In the lab, BaPbO3 (C2/m) shows a volume of 15.47 Å³/atom (diffraction). With MACE-MPA-0 (machine-learned potential), we obtain for cubic BaPbO3 in Pm-3m an average volume per atom of 16.5 A^3/atom.

With PBE, we obtain for VGeSi in #22 an average volume per atom of 13.8 A^3/atom.

Calculations on PdAuSn$_{4}$Bi$_{4}$ in #17 (superlattice with 2/2 periodicity) with r2SCAN yield an average volume per atom of 27.0 A^3/atom.

With PBEsol, we obtain for In$_{2}$AlGaAs$_{2}$P$_{2}$ in #25 (superlattice with 2/2 periodicity) an average volume per atom of 24.0 A^3/atom.

Calculations on Cu$_{2}$ScGaO$_{4}$ in #164 (superlattice with 1/1 periodicity) with SevenNet-l3i5 (machine-learned potential) yield an average volume per atom of 12.2 A^3/atom.

With PBEsol, we obtain for Ti$_{2}$Ni$_{2}$SiGe in #160 (superlattice with 1/1 periodicity) an average volume per atom of 14.3 A^3/atom.

With PBEsol, we obtain for Cs$_{2}$Cd$_{2}$Br$_{3}$Cl$_{3}$ in #166 (superlattice with 1/1 periodicity) an average volume per atom of 30.6 A^3/atom.

In experiments on ZrO2 (Pca21), the volume is 11.28 Å³/atom (diffraction). Calculations on ZrO2 in Pca21 with PET-OMAD-S+D3(BJ) (machine-learned potential) yield an average volume per atom of 11.0 A^3/atom.

When NbSb2 (C2/m) is measured, the volume is 22.35 Å³/atom (diffraction). With WC, we obtain for NbSb$_{2}$ (niobium diantimonide) in #12 an average volume per atom of 22.7 A^3/atom.

Calculations on CuRh in #164 (superlattice with 3/3 periodicity) with PBEsol yield an average volume per atom of 12.6 A^3/atom.

With PBEsol, we obtain for TiZrGe in #63 an average volume per atom of 17.9 A^3/atom.

Calculations on Sn$_{3}$S$_{2}$Se in #164 with PBE yield an average volume per atom of 25.9 A^3/atom.

In experiments on PdSi (Pnma), the volume is 14.65 Å³/atom (diffraction). With PBEsol, we obtain for orthorhombic palladium monosilicide an average volume per atom of 14.6 A^3/atom.

Calculations on TaInSe$_{2}$ in #187 with MACE-MPA-0 (machine-learned potential) yield an average volume per atom of 24.2 A^3/atom.

With PBE, we obtain for CaAl$_{2}$PbSi in #156 an average volume per atom of 24.5 A^3/atom.

With PBE, we obtain for TiNbRe$_{2}$ in #12 an average volume per atom of 15.8 A^3/atom.

In experiments on Ru (P63/mmc), the volume is 13.57 Å³/atom (diffraction). With PBEsol, we obtain for Ru in Fm-3m an average volume per atom of 13.4 A^3/atom.

With PBE, we obtain for PtAg2Au2 in P2/m (1 + 1 superlattice) an average volume per atom of 17.2 A^3/atom.

With GFN1-xTB (tight binding), we obtain for SnSi$_{2}$Ge$_{3}$ in #44 an average volume per atom of 24.4 A^3/atom.

Calculations on ZrNbN$_{2}$ in #123 with PBE yield an average volume per atom of 11.4 A^3/atom.

With SevenNet-0 (machine-learned potential), we obtain for BeFeNiSi in F-43m an average volume per atom of 9.7 A^3/atom.

With PET-OMat-S (machine-learned potential), we obtain for Ru4Zn2SnGe in P4/mmm (1 + 1 superlattice) an average volume per atom of 14.6 A^3/atom.

With r2SCAN, we obtain for CrMoN$_{2}$ in #194 an average volume per atom of 9.0 A^3/atom.

With PET-OMat-S (machine-learned potential), we obtain for Cd2Mg2SeTe3 in Pmm2 an average volume per atom of 33.5 A^3/atom.